Computed values

formula	symmetry	case	theory	remark	result	measured
trigonal Sr2CoZnO2Se2	P3m1, no. 156	-	HSE06	not the ground state	magnetic moment per atom 0.38 μB/atom	-
monoclinic Ca3Cd2P4	C2/m, no. 12	-	SevenNet-0 (machine-learned potential)	-	wavenumber of the lowest-lying optical phonon at the Brillouin zone centre (negative if imaginary) 68.21 1/cm	-
Cu2ZnSiS4	Pmn21	+0.75% biaxial strain in the (001) plane	PET-MAD-S 1.6 (machine-learned potential)	-	average volume per atom 18.1 A^3/atom	unstrained Cu2ZnSiS4 (Pmn21): volume 18.26 Å³/atom (296 K, diffraction)
Ta3Sb	Pm-3m	-	HSE06	doubtful	DOS within ~0.2 eV of EF 0.199 states/eV per atom; mean carrier speed at the Fermi energy 4.977 10⁵ m/s	-
orthorhombic MgZn2Te3	Pmn2_1, no. 31	-	r2SCAN	-	average volume per atom 30.2 A^3/atom	-
tetragonal iron trigallide	P4_2/mnm, no. 136	-	HLE17	-	calculated band gap 0.45 eV	-
orthorhombic ordered In0.25Ga0.5Al0.25Sb	Amm2, no. 38	-	PBEsol	without LO-TO splitting	highest-frequency Γ mode without LO–TO splitting 309 1/cm	-
trigonal Mg4HgZnTe6	P3m1, no. 156	-	SevenNet-l3i5 (machine-learned potential)	-	average volume per atom 34.2 A^3/atom	-
orthorhombic VAg4	Fmmm, no. 69	-	HSE06	-	average volume per atom 16.6 A^3/atom	-
rhombohedral Cd2InSbO6	R3, no. 146	-	r2SCAN	-	density 7.392 g/cc; average nearest-neighbour interatomic distance 2.052 Å; lattice constant a 5.547 Å; cell parameter along the c axis 14.10 Å; average of the 6 shortest interatomic distances from the Cd site 2.363 Å	Cd2InSbO6 (rhombohedral Mg3TeO6 type, R-3): density 7.01 g/cm³ (X-ray density)
tetragonal Ti6Nb4CoPd	I4/mmm, no. 139	-	PBEsol	-	density 7.208 g/cc; average nearest-neighbour interatomic distance 2.718 Å; lattice constant a 4.421 Å; cell parameter along the c axis 19.43 Å; average distance d_avg from Pd to the 8 nearest atoms 2.671 Å; average distance d_avg from Co to the 8 nearest atoms 2.671 Å	-
TiNiPtAl	F-43m	-	r2SCAN	-	DOS within ~0.2 eV of EF 0.785 states/eV per atom; mean carrier speed at the Fermi energy 3.178 10⁵ m/s	-
trigonal PtPd2	P-3m1, no. 164	biaxially strained by +3% in the (0001) plane	SevenNet-0 (machine-learned potential)	-	average volume per atom 16.1 A^3/atom	-
θ-tantalum nitride	-	-	TPSS	-	DOS within ~0.4 eV of EF 0.051 states/eV per atom	-
hexagonal Hf4SnPN2	P-6m2, no. 187	-	HISS	-	calculated band gap 0.00 eV	-
Heusler Rh2CuSn	Fm-3m	-	r2SCAN	-	resistivity ρ at 300 K 4.7 micro-ohm cm	-
orthorhombic CdSiPAs	I2_12_12_1, no. 24	-	PET-MAD-S 1.6 (machine-learned potential)	-	average volume per atom 22.6 A^3/atom	-
rhombohedral Pb4GeS4Se	R3m, no. 160	-	r2SCAN	-	heat of formation -0.57 eV/atom	-
rhombohedral ordered In0.2Ga0.8Sb	R3m, no. 160	at 3 gigapascals	r2SCAN	-	average volume per atom 28.6 A^3/atom	-
cubic Rb3TeH	Pm-3m, no. 221	-	LDA	-	ε(0) 10.6	-
rhombohedral IGZO	R3m, no. 160	uniaxial strain ε = -3% along [11-20]	PBEsol	-	wavenumber of the lowest-lying optical phonon at the Brillouin zone centre (negative if imaginary) 83.67 1/cm	-
CaMgLa2	Pmm2	-	MS0	-	average volume per atom 34.2 A^3/atom	-
Al5P4As	Imm2	-	GFN1-xTB (tight binding)	-	Hill-averaged shear modulus GH 36.37 GPa; VRH Young's modulus 92.87 GPa; Poisson's ratio (Hill) 0.277; Vickers hardness predicted by an empirical model 5.492 GPa; speed of sound (longitudinal, polycrystalline) 6.754 km/s; polycrystalline transverse sound velocity 3.752 km/s	-
tetragonal MoAuZn	P4mm, no. 99	-	r2SCAN	-	calculated band gap 0.00 eV	-
rhombohedral CsK2BiF6	R3, no. 146	-	SevenNet-l3i5 (machine-learned potential)	-	heat of formation -2.73 eV/atom	-
tetragonal TiV3C2N2	I4/mmm, no. 139	-	PET-MAD-S 1.6 (machine-learned potential)	-	wavenumber of the lowest-lying optical phonon at the Brillouin zone centre (negative if imaginary) -131.0 1/cm	-
rhombohedral magnesium zirconate	R3c, no. 161	-	PBEsol	-	heat of formation -3.17 eV/atom	-
monoclinic ordered MgAl0.5Ga0.5AsO	Pc, no. 7	-	PBEsol	doubtful	ε(0) 13.7	-
orthorhombic mercuric fluoride	Pnma, no. 62	uniaxial strain ε = +1% along [100]	HSE06	-	calculated band gap 2.72 eV	-
cubic rhenium trioxide	-	at 12 gigapascals	r2SCAN	without LO-TO splitting	highest-frequency Γ mode without LO–TO splitting 789 1/cm	-
RhAlCu4	P4/mmm	-	LDA	-	DOS within ~0.2 eV of EF 0.502 states/eV per atom	-
RbYIn2I6	R3	-	PBEsol	-	average volume per atom 45.5 A^3/atom	-